{"formula": "NO2ScTi", "sg": "I2_12_12_1, no. 24", "xc": "MACE-MPA-0 (machine-learned potential)", "remark": "without LO-TO splitting", "highest Γ-point phonon frequency [1/cm]": 789}
{"formula": "Bi4GeSTe6", "sg": "P-3m1, no. 164", "xc": "HSE06 hybrid DFT", "calculated lowest direct bandgap [eV]": 0.778}
{"formula": "Al3As2P", "sg": "Imm2, no. 44", "xc": "r2SCAN meta-GGA", "formation energy from the elements [eV/atom]": -0.7}
{"formula": "BaS3Zr", "sg": "Cmmm, no. 65", "xc": "DSH", "calculated band gap [eV]": 1.6, "measured": "BaS3Zr (orthorhombic perovskite, Pnma): band gap = 1.96 eV (single crystal, 80 K, photoluminescence)"}
{"formula": "C2MoTa", "sg": "P3m1, no. 156", "xc": "GGA-PBEsol", "lowest q = 0 optical phonon frequency ν_opt (minus sign if imaginary) [1/cm]": 101.2}
{"formula": "AlPt3Ta", "sg": "Cmcm, no. 63", "xc": "GGA-PBEsol", "formation energy from the elements [eV/atom]": -0.8}
{"formula": "Sn2Si3C4Ge", "sg": "R3m", "case": "at 1.5 GPa", "xc": "PET-OMAD-S (machine-learned potential)", "remark": "without LO-TO splitting", "highest Γ-point phonon frequency [1/cm]": 820}
{"formula": "Ca2Co3FeP2Si2", "sg": "C2, no. 5", "case": "-2.4% biaxial strain parallel to (001)", "xc": "HSE06 hybrid DFT", "calculated band gap [eV]": 0.0}